ZrSSe (C2/m, No. 12) | HSE06@PBE | calculated band gap 1.49 eV; vs measured: ZrSSe (alloy, P-3m1): band gap 1.32 eV (optical absorption)
Hf3ZrSe5Te3 (Pm), Cl substituting for Se (site 2 of 5), 1 in 10 | PBE+D3(BJ) | substitution energy -0.54 eV
stishovite (silicon dioxide), (100) surface, 10.5 Å film | HSE06@PBE | calculated band gap 6.68 eV; vs measured: bulk SiO2 (P42/mnm): optical gap 8.75 eV (single crystal, 290 K, optical absorption threshold)
pyrite-type palladium diantimonide(001) surface, 12.9 Å film | DFT (PBEsol) | surface energy 0.72 J/m2
1T-SnSe2 (P-3m1), sheet, 2 layers | HSE06@PBE | calculated smallest direct gap 1.545 eV; vs measured: bulk SnSe2 (CdI2 type (C6), P-3m1): smallest direct gap 1.62 eV (direct transition, optical absorption)
LuScO2Br2 (P4mm, No. 99), sheet, 2 layers | PBE+D3(BJ) (remark: doubtful) | ionization energy 7.28 eV
cubic barium titanium oxide | optB88-vdW | volume 12.9 Å³/atom; vs measured: volume 13.61 Å³/atom (diffraction)
RuVF6Cl2 (Fm-3m, No. 225), Fe-on-Ru substitution (Fe_{Ru}), 1 in 4 | DFT (PBE) (remark: doubtful: the cells may be in different spin or electronic states, so their differences needn't come from the stated change) | lattice constant a 8.059 Å | mean distance from the doped site to its 6 nearest neighbours 2.216 Å | change in volume per atom 1.727 %